Calculated properties

At the DFT-PBEsol level, the (11-20) surface of Li4Ag2PbBi [R3m] (9.4 Å film) shows a work function Φ of 4.00 eV. According to PET-OMat-S (machine-learned potential), rhombohedral PbSnSSe [No. 160] has a B0 of 37 GPa. According to DFT (LDA), a sheet of Sb2Te3 [R-3m] (3 layers) has an EA of 4.63 eV. According to DFT (LDA), a zirconium dopant on an yttrium site in Y2ZnSe4 spinel (25% Zr) (remark: doubtful) has a M_tot per cell of 0.375 μB and a largest atomic spin magnetic moment of 0.235 μB. According to vdW-DF-cx, the CaF2-type CoSi2 (111) surface (6.1 Å film) (remark: doubtful: it includes the strain energy of another functional's geometry) has a surface energy σ of 1.77 J m⁻². According to HSE06@PBE, the orthorhombic IrSbTe (100) surface [No. 29] (6.4 Å film) has an EA of 4.38 eV. According to PET-OMat-S (machine-learned potential), VCr2Ta3C6 [P3] has a polycrystalline shear wave velocity of 3.248 km s⁻¹ and a Debye temperature ΘD from the average sound velocity of 492.1 K. Experiment gives SnSe (orthorhombic (GeS-type, Pnma)) an ionisation energy of 4.92 eV ((100) face, XPS secondary cut-off). According to RPBE, the (001) surface of rock-salt SnSe [Fm-3m] (6.0 Å film) has an ionization energy of 4.30 eV.